[HSE06] ThCr2Si2-type LaPd2As2: lattice constant a = 4.352 Å, lattice constant c = 10.249 Å
[revPBE] L21 Cu2MnIn: lattice constant a = 6.265 Å; vs measured: a = 6.186 Å (L2_1 (Heusler))
[revTPSS] CsDyCdSe3 in Cmcm: lattice constant a = 4.252 Å, lattice constant b = 16.191 Å, lattice constant c = 11.042 Å; vs measured: a = 4.242, b = 15.827, c = 11.083 Å (153 K, diffraction, on the paper's own axes)
[revTPSS] H-phase Ti2AlN: lattice constant a = 2.973 Å, lattice constant c = 13.595 Å; vs measured: a = 2.99, c = 13.61 Å
[HSE06] cubic double perovskite Ba2ZnWO6: lattice constant a = 8.123 Å; vs measured: a = 8.118 Å (powder XRD)
[HSEsol] Sr2CuO2Cl2 in I4/mmm: lattice constant a = 3.923 Å, lattice constant c = 15.528 Å; vs measured: a = 3.975, c = 15.618 Å (diffraction)
[vdW-DF3-opt2] CdI2-type MnI2: lattice constant a = 4.087 Å, lattice constant c = 6.712 Å; vs measured: a = 4.16 Å
[revPBE] Heusler Ru2MnGa in Fm-3m: lattice constant a = 6.017 Å; vs measured: a = 5.992 Å (L21, 298 K)